## Pt3PdGe4 [Pm], +1% strain applied along the [010] axis
RPBE results
calculated bandgap energy: 0.00 eV

## NbAg2 [I4/mmm], at 9 gigapascals
LDA results
calculated bandgap energy: 0.00 eV

## rhombohedral KNbO3 [R3m], -2.4% uniaxial strain along [11-20], other dimensions held
PET-OMAD-S (machine-learned potential) results
remark: without LO-TO splitting
highest-frequency Γ mode without LO–TO splitting: 563 cm^-1
expt.: unstrained KNbO3 (R3m): highest zone-centre phonon 600 cm⁻¹ (A1(TO) frequency)

## AlGa2P3 [I-4m2]
HSE06@PBE results
calculated minimum vertical band gap: 2.506 eV

## MgZnO2 [R-3m], -1.5% strain applied along the [0001] axis
PBEsol results
atomic volume: 9.5 Å3/atom

## Pt3SeS5, 2D sheet, under an in-plane biaxial strain of +0.75%
HSE06@PBE results
remark: doubtful
EA: 4.47 eV

## Sr2HfPbO6 [P4/mmm]
PBEsol results
remark: doubtful
reciprocal of the direction-averaged inverse hole effective mass: 0.565 m_0

## TiPt [R-3m]
PBE results
theoretical density: 12.64 g/cm³
average nearest-neighbor distance ⟨d_NN⟩: 2.765 angstrom
unit-cell edge length a: 2.891 angstrom
length of lattice vector c: 13.22 angstrom
closest interatomic contact involving platinum: 2.765 angstrom

## CdGa4As4S [R3m]
PET-OMat-S (machine-learned potential) results
E_f: -0.39 eV per atom

## SnGe [P63/mmc]
r²SCAN results
wavenumber of the lowest-lying optical phonon at the Brillouin zone centre (negative if imaginary): 65.12 cm^-1

## Li3AuB4C4 [P2/m], fixed Li3AgB4C4 cell
PBE results
average DOS within approximately ±0.4 eV of the Fermi level: 0.051 states/eV per atom

## AlB2N2P [P-6m2], at 3 gigapascals
LDA results
atomic volume: 11.7 Å3/atom

## rock-salt InN [Fm-3m]
GFN1-xTB (tight binding) results
remark: without LO-TO splitting
highest-frequency Γ mode without LO–TO splitting: 257 cm^-1
expt.: InN (F-43m): highest zone-centre phonon 457 cm⁻¹ (film, Raman scattering)

## Eu2ZnGe3 [P-3m1]
PBE+U results
atomic volume: 24.5 Å3/atom

## tetragonal SiS2 [I-42d], -1.5% biaxial strain in the (001) plane
PBE+D3(BJ) results
remark: without LO-TO splitting
highest-frequency Γ mode without LO–TO splitting: 548 cm^-1
expt.: unstrained SiS2 (bulk chain structure of edge-sharing tetrahedra, Ibam): highest zone-centre phonon 630 cm⁻¹ (Raman)

## BAlN2 [P-4m2]
PBEsol results
energy per atom referenced to the C2 structure: 69.81 meV per atom